Calculated properties

Q: What does BLYP give for TaNbCN (P4/mmm) (biaxially strained by +2.4% in the (100) plane)?
A: The electronic DOS in a window of about ±0.2 eV centered on the Fermi energy is 0.447 states/eV per atom, the mean Fermi speed is 7.540 10⁵ m/s, the ΔE vs. the undeformed cell is 20.71 meV per atom and the average in-plane stress (tensile positive) is 11.77 GPa.

Q: What does PET-OMAD-S (machine-learned potential) give for CdZnTe2 (P3m1)?
A: The heat of formation is -0.37 eV per atom.

Q: What does PBE+D3 give for NaLaBiI (P4/mmm)?
A: The cell volume per atom is 34.8 Å³ per atom.

Q: What does revPBE+D3(BJ) give for ordered Mg0.5Zn0.5O (P-6m2) (uniaxially strained by +1.6% along [0001])?
A: The cell volume per atom is 11.5 Å³ per atom.

Q: What does DFT-PBE give for α-copper indium selenide (biaxially strained by -0.5% in the (110) plane)?
A: The cell volume per atom is 25.3 Å³ per atom.
As measured, unstrained CuInSe2 (I-42d) has a volume of 24.24 Å³/atom (diffraction).

Q: What does MACE-MPA-0 (machine-learned potential) give for gallium bismide (GaBi) (R-3m)?
A: The heat of formation is 0.13 eV per atom.

Task: estimate the DFT-PBEsol result for Ta2NbC3 (Immm) (uniaxially strained by -2.4% along [100]).
Answer: cell volume per atom 10.8 Å³ per atom

Q: What does DFT-PBE give for ordered W0.5Mo0.5O3 (Pmm2) (uniaxially strained by -1.5% along [100])?
A: The cell volume per atom is 14.4 Å³ per atom.

Q: What does rev-vdW-DF2 give for PtPdSe4 (P21/c) ((001)-plane biaxial strain: +3%, cell clamped out of plane)?
A: The mean NN distance is 2.480 Å, the distance from selenium to the closest atom in its first coordination shell is 2.471 Å and the distance from Se to its farthest first-shell neighbor is 2.509 Å.

Task: estimate the MACE-MPA-0 (machine-learned potential) result for FePtNi (P3m1) (biaxially strained by -0.5% in the (0001) plane).
Answer: cell volume per atom 13.2 Å³ per atom

Q: What does DFT-PBEsol give for Hg6ZnSeTe6 (R3m) (uniaxially strained by +1% along [0001])?
A: The cell length a is 4.513 Å, the lattice parameter c is 78.49 Å, the volumetric mass density is 7.603 g/cm3, the mean NN distance is 2.763 Å, the distance from zinc to the closest atom in its first coordination shell is 2.642 Å and the distance from Zn to its farthest first-shell neighbor is 2.665 Å.

Task: estimate the PBE+U result for Ag6MnV2F18 (P-1).
Answer: magnetization M 0.18 Bohr magnetons per atom